Computed values

compound  space group  case  functional  result  lab value
Rh₄Al₁₃  #12  (310) facet  r²SCAN  surface energy σ 1.34 J/m^2  -
scheelite-type BaWO4  I41/a  -  HSE  calculated energy gap 6.32 eV  -
Sc2Ni12P7  P-6  -  r²SCAN  magnetic moment 0.00 μB per atom  -
RaNbO₂N  #123  (201) facet  r2SCAN+rVV10  surface energy σ 0.96 J/m^2  -
Hf₂AlN MAX phase  -  dilute solid solution of hydrogen  r²SCAN  enthalpy of solution of H substituting for N 0.54 eV; E_sol(H_N) at the solubility limit 1.28 eV; ΔV per H-for-N substitution 1.4 Å³  -
PdAl₃₁O₄₈  #146  -  r²SCAN  formation energy per atom -3.20 eV atom⁻¹  -
GdBiTe₃  #160  -  r2SCAN+rVV10, with PBEsol's ε∞  εs 33.4  -
Ge₄Se₃S  #31  Ga_{Ge} defect  the study of a defect (r2SCAN, against HSE06's band edges)  formation energy of the defect with the Fermi level at mid-gap, under growth conditions that favour it 0.73 eV  -
Li3Ti2V3O10  C2/m  -  r2SCAN+U  average volume per atom 10.2 A^3/atom  -
wurtzite-derived orthorhombic ZnSnN₂  #33  (110) facet  r²SCAN  work function 5.08 eV  ZnSnN2 (Pna21): work function 4.04 eV (film, (001) face, UPS)
Sc₂Zr₈O₁₉  #115  -  HSE  calculated energy gap 4.13 eV  -
Fe3Co  P4/mmm  -  r²SCAN  density 8.17 g/cm³; energy relative to the most stable decomposition products -1 meV/atom; cohesive energy 4.81 eV atom⁻¹; electronic DOS g(EF) 0.32 per eV per atom  -